tetragonal yttrium nickel phosphide YNi<sub>2</sub>P<sub>2</sub> (#129) by HSE06 => theoretical band-gap energy 0.00 eV
MgO (Fm-3m) by PET-OMat-S (machine-learned potential) => mean atomic volume 9.6 Å3/atom [experimental value: volume = 9.35 Å³/atom (300 K, diffraction)]
tetragonal copper molybdenum selenide Cu<sub>2</sub>MoSe<sub>4</sub> (#121) by LDA => mean atomic volume 21.6 Å3/atom
monoclinic Al<sub>2</sub>Ga<sub>2</sub>BAs<sub>5</sub> (#8), Cm order with 58% unlike pairs by HSE06 => unit cell dimension a 3.860 Å, b-axis lattice constant 6.711 Å, lattice parameter c 8.758 Å, crystallographic density D<sub>x</sub> 4.642 g/cm³, average nearest-neighbor distance 2.305 Å
tetragonal lead magnesium sulfide Pb<sub>2</sub>MgS<sub>3</sub> (#139) by MACE-MPA-0 (machine-learned potential) => formation energy -0.76 eV/atom
rhombohedral Ni<sub>3</sub>Cd<sub>4</sub> intermetallic (#166) by PBEsol => density of states within about 0.2 eV of the Fermi energy 0.524 states/eV per atom
FeRh4ZnIn2 (P4/mmm) by rVV10 => density of states within about 0.2 eV of the Fermi energy 0.309 states/eV per atom, spin polarisation of the electronic states near the Fermi level -39.12 %, shear modulus (VRH average) 63.18 GPa, E<sub>VRH</sub> 167.9 GPa, elastic stiffness c11 259.5 GPa, elastic stiffness c12 96.79 GPa
Li2HgGeS2Se2 (Fmm2) by PBEsol => theoretical smallest direct gap 1.116 eV
trigonal SnGe<sub>4</sub>Si<sub>7</sub> (#156), +1.5% biaxial strain in the (0001) plane by PBEsol => total energy per atom referenced to zero strain 5.345 meV atom⁻¹, average in-plane stress (tensile positive) 2.505 GPa
Fe5Co2Ni (Cmm2), +2% uniaxial strain along [100], other dimensions held by r2SCAN => magnetic moment per atom 2.23 μB per atom
Ba2Sc2O5 (P4/mmm) by rigid-ion Morse (force field) => bulk modulus 110 GPa
rhombohedral Cu<sub>2</sub>TeBr<sub>6</sub> (#148) by MACE-MPA-0+D3(BJ) (machine-learned potential) => elastic stiffness c44 4.37 GPa, Poisson's ratio from the Hill-averaged bulk and shear moduli 0.305
trigonal indium gallium thallium selenide InGa<sub>3</sub>Tl<sub>4</sub>Se<sub>8</sub> (#156) by HSE06+D3(BJ) => theoretical smallest direct gap 0.488 eV
monoclinic TiBa<sub>2</sub>O<sub>2</sub>S<sub>2</sub> (#11) by HSE06 => theoretical band-gap energy 3.62 eV
ZrSSe (P63mc) by LDA+SOC => electron band mass 0.64 m_e
orthorhombic BTe (#42), +2.25% shear strain between [010] and [100] by LDA (remark: doubtful: the k-points may have missed a band edge, or a crossing of bands) => theoretical smallest direct gap 2.324 eV
Ca2OF2 (P-3m1) by HSE06 => bulk modulus 86 GPa
monoclinic Ga<sub>2</sub>SeS (#8) by rev-vdW-DF2 => mean atomic volume 23.2 Å3/atom
CB4Cl6O (R3m), at 1.5 GPa by r2SCAN+D3(BJ) => electron band mass 2.75 m_e
rhombohedral Sn<sub>4</sub>P<sub>5</sub>N<sub>3</sub> (#146) by PBEsol => mean atomic volume 16.8 Å3/atom
E-phase NiTiSi, +2% uniaxial strain along [100] by r2SCAN => density of states within about 0.4 eV of the Fermi energy 0.476 states/eV per atom, total energy per atom referenced to zero strain 3.703 meV atom⁻¹, longitudinal stress in uniaxial tension (+) or compression (−) 4.746 GPa
orthorhombic V<sub>3</sub>CP (#63), +1% biaxial strain in the (001) plane by r2SCAN => unit cell dimension a 3.142 Å, b-axis lattice constant 9.724 Å, lattice parameter c 7.425 Å, crystallographic density D<sub>x</sub> 5.733 g/cm³, average nearest-neighbor distance 2.089 Å, distance from vanadium to the closest atom in its first coordination shell 1.967 Å
monoclinic Al<sub>8</sub>N<sub>4</sub>AsP<sub>3</sub> (#8), +2.25% uniaxial strain along [010] by optB88-vdW => theoretical band-gap energy 0.24 eV
tetragonal Ni<sub>3</sub>Co<sub>4</sub>Al intermetallic (#123) by rev-vdW-DF2+SOC => density of states within about 0.2 eV of the Fermi energy 1.185 states/eV per atom, largest local magnetic moment (spin contribution) 1.525 μB, maximum on-site orbital magnetic moment (absolute value) 0.082 μB
NiCo2 (Fd-3m) by MACE-MPA-0 (machine-learned potential) => shear modulus (VRH average) 81.91 GPa, E<sub>VRH</sub> 217.6 GPa, elastic stiffness c11 295.8 GPa, elastic stiffness c12 169.0 GPa, elastic stiffness c44 97.24 GPa, Poisson's ratio from the Hill-averaged bulk and shear moduli 0.328
orthorhombic sodium tin telluride Na<sub>2</sub>SnTe<sub>3</sub> (#36) by r2SCAN => formation energy -0.66 eV/atom
NiAs-type barium oxide (#194), -0.8% biaxial strain in the (11-20) plane by TASK => median of the optical transition energies 9.728 eV
cubic HfPdRuGa intermetallic (#216), on the lattice of HfPdNiGa by r2SCAN => density of states within about 0.2 eV of the Fermi energy 0.612 states/eV per atom, mean magnitude of the group velocity on the Fermi surface 4.366 10⁵ m/s, elastic stiffness c11 207.6 GPa, elastic stiffness c12 240.6 GPa, elastic stiffness c44 92.90 GPa
monoclinic lanthanum disilicate (#12), on the lattice of Gd2Si2O7 by HSE06 => theoretical band-gap energy 6.53 eV
tetragonal strontium carbide by PBEsol => highest zone-center phonon frequency of the computed cell 1861 cm-1, energy per atom referenced to form 1 in space group P-1 1.820 meV atom⁻¹
monoclinic Pb<sub>6</sub>S<sub>5</sub>Se (#12), -1.6% uniaxial strain along [100] by HSE06 => mean atomic volume 26.9 Å3/atom
tetragonal Hf<sub>4</sub>ZrRh intermetallic (#123) by PET-OMAD-S (machine-learned potential) => shear modulus (VRH average) 35.75 GPa, E<sub>VRH</sub> 96.14 GPa, elastic stiffness c11 157.6 GPa, elastic stiffness c12 85.88 GPa, elastic stiffness c13 87.31 GPa, elastic stiffness c33 110.2 GPa